DFT results

rock salt SnTe (space group Fm-3m, no. 225) by PW91 → computed energy band gap 0.00 eV [observed: band gap 0.3 eV (NaCl type)]
Mn6SnBi (space group P-6m2), neutral Mn vacancy (10-fold site), 24-atom cell, from the pure elements by r2SCAN (remark: doubtful: it includes the strain energy of another functional's geometry) → defect formation enthalpy ΔH_f -0.58 eV
Au3In (space group Pmmn) by PBE → volume per atom 19.0 Å^3/atom [observed: volume 17.98 Å³/atom (diffraction)]
Y2Sc4AlInN8 (space group Fmmm) by LDA → volume per atom 11.6 Å^3/atom
Cd2Zn2SeTe3 (space group Pmm2, no. 25) by PBE0@PBE → computed largest gap near E_F 1.988 eV, computed E_LUMO − E_HOMO 1.988 eV
WMoSe2Te2 (space group P3m1, no. 156), neutral Mo-on-Te antisite defect (next to 3 Mo), 24-atom cell, from the pure elements by LDA (remark: doubtful: it includes the strain energy of another functional's geometry) → defect formation enthalpy ΔH_f 4.75 eV
(1 1 1) CaF2 surface (space group Fm-3m, no. 225), 18.8 Å film by HSE06@PBE → E_vac − E_CBM 1.07 eV
Mg4ZnO5 (space group C2/m), (100) surface, 8.6 Å film by SCAN → VBM depth below vacuum 4.47 eV
Ge2Si3C3Sn2 (space group R3m), (11-20) surface, 3.6 Å film by r2SCAN → E_vac − E_CBM 4.08 eV
Ca2Au2Pb (space group P4/mbm), (100) surface, 7.9 Å film by PBEsol+D3(BJ) → work function Φ 3.23 eV
BiSbTe3, neutral Bi-on-Sb antisite defect in a sheet, 20-atom cell, from the pure elements by PBEsol → defect formation enthalpy ΔH_f -0.24 eV
(1 1 0) NbAs surface (space group I4_1md, no. 109), 8.5 Å film by PBEsol → surface energy σ 2.15 J/m2